PBEsol predicts that RuV<sub>3</sub> (space group Cmcm, #63) has a formation energy per atom of -0.28 eV atom⁻¹.
PBEsol gives Ni<sub>2</sub>Co<sub>2</sub>PtHf (space group P-4m2, #115) ((4+4) SL) a density of 13.58 g/cc, a mean nearest-neighbor separation of 2.481 Å, a unit-cell edge length a of 4.713 Å, a c of 13.41 Å, an avg. distance from Ni to its 6 NNs of 2.362 Å and an avg. distance from Co to its 6 NNs of 2.360 Å.
r2SCAN predicts that PbSnW<sub>6</sub> (space group F4<sub>1</sub>32, #210) ((2+2) SL) has a DOS within ~0.4 eV of E<sub>F</sub> of 0.492 states/eV per atom.
In the lab, TaS2 (Fmm2) shows a volume of 35.06 Å³/atom (diffraction). rev-vdW-DF2 gives tantalum(IV) sulfide (space group R-3m, #166) a volume of 19.6 Å3/atom.
r²SCAN+rVV10 gives a two-dimensional structure of PbAt<sub>2</sub> (bilayer, 180° twist, At above subsurface At) a unit-cell edge length a of 4.612 Å, a mean nearest-neighbor separation of 3.317 Å, a vertical distance between the top and bottom atoms of 11.27 Å and a vertical separation of the two layer centers of 7.314 Å.
PBEsol+D3(BJ) predicts that InAuAg<sub>2</sub> (space group P3m1, #156) (remark: doubtful: it includes the strain energy of another functional's geometry) has a formation energy per atom of 0.02 eV atom⁻¹.
PET-MAD-S 1.6 (machine-learned potential) gives TiZrS<sub>2</sub> (space group Pmmn, #59) ((2+2) SL) a volume of 16.5 Å3/atom.
r2SCAN predicts that PbSiGe<sub>6</sub>C<sub>2</sub> (space group Pmm2, #25) ((2+2) SL) has a density of 6.197 g/cc, a mean nearest-neighbor separation of 2.221 Å, a unit-cell edge length a of 3.425 Å, a unit cell dimension b of 20.84 Å, a c of 5.218 Å and an avg. distance from Si to its 4 NNs of 2.323 Å.
PBEsol gives ZrHfCrSe (space group Pmma) (2 + 2 superlattice) a volume of 17.7 Å3/atom.
r2SCAN predicts that Zr2Pd4ZnGa (space group #164) (1/1 superlattice) has a density of 9.052 g/cc, a mean nearest-neighbor separation of 2.650 Å, a unit-cell edge length a of 4.289 Å, a c of 8.557 Å, an avg. distance from Ga to its 6 NNs of 2.587 Å and an avg. distance from Zn to its 6 NNs of 2.586 Å.
r2SCAN gives Fe3Co2Ir2Cu (space group P4mm) (1 + 1 superlattice) a net magnetic moment μ of 1.74 μ_B/atom.
PBEsol predicts that Ru<sub>3</sub>Ir<sub>3</sub>Nb<sub>2</sub> (space group P-3m1, #164) ((2+2) SL) has a volume of 14.5 Å3/atom.
r²SCAN+D3(BJ) predicts that a two-dimensional structure of scandium(III) selenide (parallel bilayer, Se-on-Sc stacking) has an interlayer binding energy of the bilayer of 0.289 J/m^2.
PET-OMat-S (machine-learned potential) predicts that RuCo<sub>3</sub>Ta<sub>2</sub> (space group R-3m, #166) has a formation energy per atom of -0.19 eV atom⁻¹.
HSE06 predicts that Pb<sub>3</sub>Fe<sub>2</sub>Mn<sub>4</sub>Ge<sub>3</sub> (space group Pmmm, #47) ((1+1) SL) has a net magnetic moment μ of 1.52 μ_B/atom.
BEEF-vdW predicts that BeAl2Te4 (space group I-4) has a volume of 29.8 Å3/atom.
HSE06 gives IrSrO<sub>3</sub> (space group Cmcm, #63) a DOS within ~0.4 eV of E<sub>F</sub> of 0.124 states/eV per atom, a spin polarization near the Fermi level of -92.93 % and a maximum site-projected spin moment of 0.548 μ_B.
r2SCAN predicts that Mg<sub>2</sub>SrGe<sub>2</sub> (space group I4/mmm, #139) has a DOS within ~0.4 eV of E<sub>F</sub> of 0.286 states/eV per atom.
r2SCAN gives NbTaB<sub>3</sub> (space group C2/m, #12) ((2+2) SL) an avg. distance from Nb to its 7 NNs of 2.422 Å and an avg. distance from Ta to its 7 NNs of 2.420 Å.
TASK predicts that TiRu<sub>2</sub>Nb (space group P4/mmm, #123) has a DOS within ~0.4 eV of E<sub>F</sub> of 1.032 states/eV per atom.
PBEsol+DMFT predicts that Pt<sub>2</sub>Ag<sub>3</sub>Ti<sub>3</sub> (space group R-3m, #166) ((1+1) SL) has a largest local d moment surviving at long times in the paramagnet of 0.382 μ_B, a maximum short-time (τ = 0) d-shell moment of 1.671 μ_B and a ratio of the quasiparticle effective mass to the band mass of 1.291.
PBEsol predicts that beta-GaNi has a DOS within ~0.4 eV of E<sub>F</sub> of 0.465 states/eV per atom.
HLE17 gives CaRhGeN (space group P4/nmm) a DOS within ~0.4 eV of E<sub>F</sub> of 0.237 states/eV per atom.
LDA predicts that CoVGe<sub>2</sub> (space group P4/nmm, #129) (remark: doubtful: it includes the strain energy of another functional's geometry) has a formation energy per atom of -0.25 eV atom⁻¹.
HISS+SOC gives PtNbTa (space group Fmmm, #69) a DOS within ~0.4 eV of E<sub>F</sub> of 0.517 states/eV per atom.
LDA gives a two-dimensional structure of Ga<sub>2</sub>Mn<sub>2</sub>Se<sub>5</sub> (remark: not the ground state; doubtful) a workfunction of 4.36 eV.
PBEsol+DMFT gives VHfSe<sub>4</sub> (space group P-3m1, #164) ((2+2) SL) a largest local d moment surviving at long times in the paramagnet of 0.997 μ_B, a maximum short-time (τ = 0) d-shell moment of 2.018 μ_B and a ratio of the quasiparticle effective mass to the band mass of 1.893.
SevenNet-0 (machine-learned potential) predicts that Ti<sub>4</sub>CO<sub>2</sub>N (space group P4/mmm, #123) ((2+2) SL) has a volume of 9.7 Å3/atom.
PBEsol gives La2PdPtGe4 (space group C2/m) (2 + 2 superlattice) a DOS within ~0.4 eV of E<sub>F</sub> of 0.389 states/eV per atom.
PBEsol gives CuMoNbTi (space group Pmmm, #47) ((1+1) SL) a DOS within ~0.4 eV of E<sub>F</sub> of 0.861 states/eV per atom.
r2SCAN gives NiCoZr<sub>2</sub>Ge<sub>2</sub> (space group Pmc2<sub>1</sub>, #26) ((1+1) SL) a DOS within ~0.4 eV of E<sub>F</sub> of 0.629 states/eV per atom.
PBEsol predicts that VMoNi4 (space group Pmmm) (1 + 1 superlattice) has a bulk modulus B of 248 GPa.